Simulation summary

formula & symmetry & theory & result & measured \\
\hline
MnPt2Co3 & C2/m & HSE06 & calculated E_g 0.00 eV & - \\
BiCoTi & F-43m & SCAN & electron effective mass 1.91 m₀ & - \\
Bi4Ge3O12 & I4/mmm & r2SCAN+D3(BJ) & energy at which optical absorption first reaches 10 per micrometre 4.093 eV; reflectance at 589 nm 18.53 %; refractive index n (λ = 589 nm) 2.511; k at 589 nm 0.000; refractive index n (λ = 193 nm) 2.431; k at 193 nm 1.623 & Bi4Ge3O12 (I-43d): refractive index 2.15 (quoted scintillator value) \\
Cs2PbF6 & Fm-3m & PBEsol & mean electronic dielectric constant ε_∞ 2.244; long-wavelength index of refraction (isotropic average) 1.498; Δn (n_e − n_o) 0.000; lowest zone-centre optic mode frequency (negative when imaginary) -29.63 cm^-1 & - \\